Computed values

vdW-DF2 run on PbO-type iron telluride finished: energy of formation = -0.04 eV/atom
rVV10 run on hexagonal Ti2Ga (P63/mmc) finished: energy of formation = -0.36 eV/atom; vs experimental value: formation enthalpy = -117 kJ/mol, or -0.404 eV per atom (give or take 0.015, by high-temperature direct synthesis calorimetry)
r2SCAN0 run on orthorhombic KAg11V4O16 (Pbca) finished: energy of formation = -1.38 eV/atom
B3LYP run on LiGdF4 (I41/a) finished: energy of formation = -4.04 eV/atom
BLYP run on rutile ZnF2 (P42/mnm) finished: energy of formation = -2.39 eV/atom; vs experimental value: formation enthalpy = -764.4 kJ/mol (298 K, fluorine bomb calorimetry)
LAK run on berthierite (FeSb2S4) finished: energy of formation = -0.35 eV/atom; vs experimental value: formation enthalpy = -256.2 kJ/mol, or -0.3793 eV/atom (298.15 K, critical compilation of equilibrium and calorimetric data)
HSE06 run on monoclinic InSb2Se4Br (C2/m) finished: energy of formation = -0.47 eV/atom
B3LYP run on cubic ceria finished: energy of formation = -3.62 eV/atom; vs experimental value: formation enthalpy = -1088.7 kJ/mol (cerianite, 298.15 K)
r2SCAN+rVV10 run on KY(TeO3)2 (Pnma) finished: energy of formation = -2.08 eV/atom
BEEF-vdW, with its ensemble's spread run on hexagonal tantalum diboride finished: energy of formation = -0.65 eV/atom; vs experimental value: formation enthalpy = -52 kcal/mol (hexagonal)
SCAN run on galena (PbS) (Fm-3m) finished: energy of formation = -0.58 eV/atom; vs experimental value: formation enthalpy = -100 kJ/mol (298 K)
HSEsol run on monoclinic sodium nickel oxide finished: energy of formation = -1.40 eV/atom